Computed values

At the r²SCAN+U+rVV10 level, NiCo₂SnO₆ [Pc, no. 7] shows a cell volume per atom of 9.4 A^3/atom.

According to r²SCAN+rVV10, Pb2ZrO5 [I4/mmm] has a cell volume per atom of 14.8 A^3/atom.

According to r²SCAN+U+rVV10, MnSnO₄ [P2/c, no. 13] has a cell volume per atom of 10.4 A^3/atom.

At the r²SCAN+rVV10 level, AlNbMoO₇ [Cm, no. 8] shows a cell volume per atom of 12.5 A^3/atom.

At the r²SCAN level, K2IF [P4/nmm] shows a cell volume per atom of 31.1 A^3/atom.

According to r²SCAN, Dy₂PdGeO₆ [P2₁/c, no. 14] has a cell volume per atom of 13.3 A^3/atom.

At the r²SCAN level, SrTiInSi₂ [P2₁/m, no. 11] shows a cell volume per atom of 21.6 A^3/atom.

At the r²SCAN level, CaZn3S4 [I-42m] shows a cell volume per atom of 22.0 A^3/atom.

At the r²SCAN+rVV10 level, GaC₃N₅ [P1, no. 1] shows a cell volume per atom of 15.9 A^3/atom.

At the r²SCAN level, MgIn₂Ga [Cmc2₁, no. 36] shows a cell volume per atom of 22.9 A^3/atom.

At the r²SCAN+rVV10 level, NaLaAu₂As₂ [Pnnm, no. 58] shows a cell volume per atom of 22.7 A^3/atom.

According to r²SCAN, Nb₆C [P4/mmm, no. 123] has a cell volume per atom of 16.4 A^3/atom.

According to r²SCAN, CaAgO₂ [C2/m, no. 12] has a cell volume per atom of 13.7 A^3/atom.

According to r²SCAN, AlHfBO₅ [P2₁/c, no. 14] has a cell volume per atom of 10.0 A^3/atom.

According to r²SCAN, Ni₄AlSi₃ [R3, no. 146] has a cell volume per atom of 11.2 A^3/atom.

According to r²SCAN, B2 HfNi [Pm3̄m, no. 221] has a cell volume per atom of 15.8 A^3/atom.

According to r²SCAN, Fe3Ni [P4/mmm] has a cell volume per atom of 11.6 A^3/atom.

According to r²SCAN, NaCoH₄ [P4/mmm, no. 123] has a cell volume per atom of 8.0 A^3/atom.

At the r²SCAN level, RuIr₃O₈ [Immm, no. 71] shows a cell volume per atom of 10.6 A^3/atom.

According to r²SCAN, CaAl₂ThO₆ [Pmn2₁, no. 31] has a cell volume per atom of 10.5 A^3/atom.

According to r²SCAN+rVV10, Ge₃MoSe₆ [P1, no. 1] has a cell volume per atom of 25.2 A^3/atom.

At the r²SCAN level, Be₇Si₂O₁₁ [P2₁, no. 4] shows a cell volume per atom of 8.1 A^3/atom.

According to r²SCAN, La₂ZrO₅ [Pbam, no. 55] (spin-paired calculation) has a cell volume per atom of 13.7 A^3/atom.

At the r²SCAN level, Ba₃MoOSe₄ [P1̄, no. 2] shows a cell volume per atom of 30.8 A^3/atom.

At the r²SCAN+U level, Nd₂NiMnO₆ [C2/m, no. 12] shows a cell volume per atom of 11.3 A^3/atom.

According to r²SCAN+U+rVV10, VN2O7 [P-1] has a cell volume per atom of 13.5 A^3/atom.

At the r²SCAN+rVV10 level, Mg₂VSe₄F [Pm, no. 6] shows a cell volume per atom of 19.6 A^3/atom.

According to r²SCAN+rVV10, WBi [P3̄m1, no. 164] has a cell volume per atom of 25.7 A^3/atom.

At the r²SCAN level, NaGaH4 [P21/c] shows a cell volume per atom of 10.1 A^3/atom. As measured, NaGaH4 (Cmcm) has a volume of 13.32 Å³/atom (diffraction).

According to r²SCAN+rVV10, AsF3 [Ama2] has a cell volume per atom of 15.3 A^3/atom.

At the r²SCAN+rVV10 level, Se₂S [C2, no. 5] shows a cell volume per atom of 26.1 A^3/atom.

At the r²SCAN+U+rVV10 level, Fe₂(SO₄)₂(OH)₂·7H₂O [P1, no. 1] shows a cell volume per atom of 8.9 A^3/atom. As measured, Fe2H16S2O17 (P-1) has a volume of 9.30 Å³/atom (diffraction).